{"compound": "Fe5Mn3", "space_group": "I4/mmm", "method": "HSE12", "remark": "doubtful: it relaxed to a cell whose proportions differ from the given one's by over 8%", "volume [Å³ per atom]": 14.7}
{"compound": "La3CuSnSe7", "space_group": "P6_3", "system": "+2% biaxial strain in the (0001) plane, other dimensions held", "method": "PET-OMAD-S (machine-learned potential)", "energy relative to the unstrained cell [meV/atom]": 6.550, "mean in-plane stress, positive in tension [GPa]": 1.946}
{"compound": "CsClF6", "space_group": "R-3", "method": "hybrid DFT (HSE06)", "remark": "doubtful: two programs disagree under PBEsol", "refractive index at 193 nm": 1.466, "extinction coefficient at 193 nm": 0.000}
{"compound": "PbSn2Mg2Te5", "space_group": "I4mm", "method": "PET-OMat-S (machine-learned potential)", "lowest optical phonon at the zone centre (negative if imaginary) [cm⁻¹]": -31.55}
{"compound": "HfTiSi4", "space_group": "F222", "system": "-1.2% biaxial strain in the (001) plane", "method": "MACE-MPA-0 (machine-learned potential)", "volume [Å³ per atom]": 14.9}
{"compound": "Ti3MoCu2", "space_group": "P-3m1", "method": "DFT (r2SCAN)", "density [g/cm³]": 6.876, "mean distance to the nearest neighbour [Å]": 2.667, "lattice constant a [Å]": 4.378, "lattice constant c [Å]": 5.335, "mean distance from the Cu site to its 14 nearest neighbours [Å]": 2.853}
{"compound": "Mg3Cd3Se4Te2", "space_group": "P3m1", "method": "hybrid DFT (HSE06)", "computed band gap [eV]": 1.42}
{"compound": "Lu2AlNbO7", "space_group": "Cm", "system": "+1.6% biaxial strain in the (001) plane", "method": "DFT (PBEsol)", "remark": "doubtful", "hole mass (harmonic mean over directions) [m_e]": 3.517}
{"compound": "UCoGa5", "space_group": "P4/mmm", "method": "DFT (PBEsol)", "magnetic moment [μB per atom]": 0.00}
{"compound": "LuTaO4", "space_group": "I4_1/a", "method": "DFT (PBEsol)", "hole mass (harmonic mean over directions) [m_e]": 1.870}
{"compound": "VPt4SSe9", "space_group": "P3m1", "method": "HSE12s", "magnetic moment [μB per atom]": 0.10}
{"compound": "V4SeS3Te4", "space_group": "Cm", "method": "HSE06+D3(BJ)", "magnetic moment [μB per atom]": 0.43}
{"compound": "Cr2TaHfC4", "space_group": "P2/m", "method": "vdW-DF2", "remark": "not the ground state", "magnetic moment [μB per atom]": 0.46}
{"compound": "CrCu4", "space_group": "P-1", "method": "PET-OMat-S (machine-learned potential)", "remark": "not the ground state", "volume [Å³ per atom]": 12.3}
{"compound": "A15 V3Ge", "space_group": "Pm-3n", "system": "+3.38% shear strain between [001] and [110]", "method": "DFT (PBEsol)", "density of states within about 0.2 eV of the Fermi level [states/eV per atom]": 1.476, "energy relative to the unstrained cell [meV/atom]": 1.456, "shear stress [GPa]": 1.677}
{"compound": "Pd6SbTe2", "space_group": "I4mm", "method": "HISS", "density of states within about 0.2 eV of the Fermi level [states/eV per atom]": 0.298}
{"compound": "Co2Ga2Sn", "space_group": "P-3m1", "method": "DFT (PBEsol)", "formation energy [eV per atom]": -0.20}
{"compound": "Zr2CoPtSi2", "space_group": "C2/m", "method": "HISS", "elastic Debye temperature [K]": 506.1}
{"compound": "Co2AuSn", "space_group": "P4/mmm", "system": "+1% biaxial strain in the (100) plane", "method": "DFT-LDA", "magnetic moment [μB per atom]": 0.28}
{"compound": "CoPd4Zn", "space_group": "P4/mmm", "system": "at 6 GPa", "method": "DFT-LDA", "density of states within about 0.2 eV of the Fermi level [states/eV per atom]": 0.734, "spin polarisation near the Fermi level [%]": -50.18, "largest spin moment on one atom [μB]": 1.969, "magnetocrystalline anisotropy (positive for an easy axis) [meV/atom]": -0.060, "magnetocrystalline anisotropy per volume (positive for an easy axis) [MJ/m³]": -0.748, "orbital moment of the most magnetic element [μB]": 0.073}
{"compound": "SnGe", "space_group": "C2/m", "system": "-1.6% biaxial strain in the (001) plane", "method": "EV93", "density of states within about 0.2 eV of the Fermi level [states/eV per atom]": 0.010}
{"compound": "HfSn3S7Se", "space_group": "R3m", "method": "ωB97X", "computed band gap [eV]": 5.79}
{"compound": "SiO2", "space_group": "P1", "method": "DFT (r2SCAN)", "electron effective mass [electron masses]": 0.58, "expt.": "SiO2 (amorphous): electron mass = 0.5 m_e (film, tunnelling effective mass, thermally grown thin oxide, Fowler-Nordheim tunnelling)"}
{"compound": "A15 Ta3Sb", "method": "PET-MAD-S 1.6 (machine-learned potential)", "volume [Å³ per atom]": 18.3, "expt.": "volume = 18.24 Å³/atom (diffraction)"}
{"compound": "KLiMnCl6", "space_group": "P312", "method": "DFT (PBEsol)", "magnetic moment [μB per atom]": 0.33}
{"compound": "TaTi2SiC4", "space_group": "P3m1", "method": "DFT (PBEsol)", "density of states within about 0.2 eV of the Fermi level [states/eV per atom]": 0.349}
{"compound": "Ge3Si2C", "space_group": "Cm", "system": "at 6 GPa", "method": "GFN1-xTB (tight binding)", "computed band gap [eV]": 0.00}
{"compound": "WTiMoS6", "space_group": "P3m1", "method": "r2SCAN+D3(BJ)", "density of states within about 0.2 eV of the Fermi level [states/eV per atom]": 0.183}
{"compound": "Fe7Mn3", "space_group": "P3m1", "method": "MACE-MPA-0 (machine-learned potential)", "bulk modulus [GPa]": 221}
{"compound": "SrRhO6Cl", "space_group": "P312", "method": "DFT (PBEsol)", "remark": "doubtful", "electron effective mass [electron masses]": 2.01}
{"compound": "Cs2LiYI6", "space_group": "Fm-3m", "system": "+1% uniaxial strain along [110]", "method": "MS-PBEl", "remark": "doubtful", "electron effective mass [electron masses]": 1.27}
{"compound": "Ti4FeAl2O", "space_group": "P-3m1", "method": "DFT (PBEsol)", "volume [Å³ per atom]": 13.7}